Calculated properties

Task: estimate the r²SCAN+rVV10 result for a sheet of GeBiSbTe4 in R3m (2 layers) (remark: doubtful).
Answer: ionization energy 4.86 eV

Task: estimate the DFT (r2SCAN) result for a two-dimensional crystal of monoclinic ordered Sn0.5Ge0.5Sb2Te4 in #10 (layer count 2).
Answer: ionization energy 4.67 eV

Task: estimate the rev-vdW-DF2 result for a two-dimensional crystal of α-lead(II) oxide (layer count 3).
Answer: ionization energy 4.42 eV

Task: estimate the hybrid DFT (HSE06) result for a (110) film of BaMg2N2 (about 11 Å thick (on the ordered crystal's own axes), with Sr for the outermost Ba).
Answer: ionization energy 3.46 eV

Q: What does HSE06@PBE give for the (110) surface of SnSiO4 in I41/amd (4.6 Å film)?
A: The ionization energy is 9.16 eV.

Task: estimate the DFT (PBEsol) result for the (110) surface of SnGe in F-43m (4.3 Å film, hydrogen-capped).
Answer: ionization energy 4.88 eV

Experiment gives In2O3 (Ia-3) an ionisation energy of 8.15 eV.
Task: estimate the DFT-LDA result for the (0001) surface of corundum-type In2O3 in R-3c (4.9 Å film).
Answer: ionization energy 6.01 eV

Q: What does DFT (PBE) give for rhombohedral ordered Mg0.5Hg0.5S0.75Se0.25(11-20) surface in #160 (d_slab = 10.5 Å)?
A: The ionization energy is 5.89 eV.

Q: What does RPBE+D3 give for a two-dimensional crystal of rhombohedral BiSbSeTe2 in #160 (layer count 2) (remark: doubtful)?
A: The ionization energy is 5.56 eV.

Experiment gives WS2 (R3m) an ionisation energy of 5.74 eV (film, 1 layer).
Q: What does DFT-LDA give for a sheet of WS2 in P63/mmc (1 layer)?
A: The ionization energy is 5.94 eV.

Q: What does DFT (PBE) give for M'-type yttrium tantalate(010) surface (d_slab = 10.8 Å)?
A: The ionization energy is 7.47 eV.

Task: estimate the DFT (r2SCAN) result for β-thorium tetrachloride(110) surface (d_slab = 9.0 Å).
Answer: ionization energy 8.54 eV

Task: estimate the HSE06@PBE result for the (010) surface of GaAl2PAs2 in Imm2 (6.0 Å film).
Answer: ionization energy 5.77 eV

Task: estimate the HSE06@PBE result for trigonal Al3As2Sb(11-20) surface in #156 (d_slab = 4.1 Å).
Answer: ionization energy 5.82 eV

Q: What does r²SCAN+rVV10 give for a two-dimensional crystal of B6C3Se2S (remark: doubtful)?
A: The ionization energy is 4.61 eV.

Q: What does DFT (PBE) give for the (100) surface of Ga3AsSb2 in Imm2 (4.3 Å film)?
A: The ionization energy is 4.97 eV.